Calculated properties

Pb3SSe2 [P-3m1], (11-20) surface, 4.3 Å film / DFT-r2SCAN / calculated band gap 1.93 eV
NiCuAl2(110) surface [P4/mmm], film thickness 6.2 Å / DFT (LDA) / calculated band gap 0.00 eV
zabuyelite (Li2CO3) [C2/c], (001) surface, 11.5 Å film / DFT-PBEsol / calculated band gap 5.04 eV [lab value: bulk Li2CO3 (C2/c): optical gap 7.5 eV (roughly, between 7.1 and 7.6 eV by the onset's assumed shape, at 295 K, by reflection electron energy loss spectroscopy)]
CdPbO2 [P4mm], 2D slab, 2-layer / PBE0@PBE / calculated band gap 3.23 eV
KO3Cl phase II(11-20) surface, film thickness 8.6 Å / DFT-PBE / calculated band gap 5.39 eV [lab value: bulk KO3Cl (P21/m): band gap 8.0 eV (reflection and photoemission yield spectra)]
GeSi7 [Pmm2] / DFT-HSE06 / calculated band gap 1.12 eV
ZrSnGeSiO8 [Imm2] / DFT-HSE06 / calculated band gap 3.80 eV
WTeSe [C2/m], 2D slab, 2-layer / rev-vdW-DF2 / calculated band gap 1.17 eV
4H-tin disulfide, 2D slab, 2-layer / DFT-HSE06 / calculated band gap 2.29 eV [lab value: bulk SnS2 (4-layer polytype, P63mc): band gap 2.22 eV (optical absorption)]
Cd2In2O5 [P-3m1] / HSE06@PBE / calculated band gap 1.66 eV
chalcopyrite magnesium silicon arsenide [I-42d] / DFT-r2SCAN / calculated band gap 1.52 eV [lab value: band gap 1.83 eV]
SnSSe [Imma] / HSE06@PBE / calculated band gap 1.10 eV [lab value: SnSSe (alloy, P-3m1): band gap 1.59 eV (nanostructure, diffuse reflectance)]
tungsten ditelluride [Pmn21], 2D slab, 2-layer / r2SCAN+rVV10 / calculated band gap 0.00 eV [lab value: WTe2 (1T' monolayer, Pmn21): band gap 0.06 eV (monolayer, film, doped, ARPES)]
TiPtSi(010) surface [Pnma], film thickness 9.4 Å / HSEsol / calculated band gap 0.00 eV
zirconium dioxide(100) surface [Pca21], film thickness 7.9 Å / HSE06@PBE (remark: doubtful: the cells may differ in a second way, such as a distortion that only some of them made, so their differences needn't come from the stated change) / calculated band gap 5.52 eV [lab value: bulk ZrO2 (phase not stated): band gap 5.83 eV]
CaTi2O5(010) surface [Pmmn], film thickness 17.6 Å / DFT-PBE / calculated band gap 2.81 eV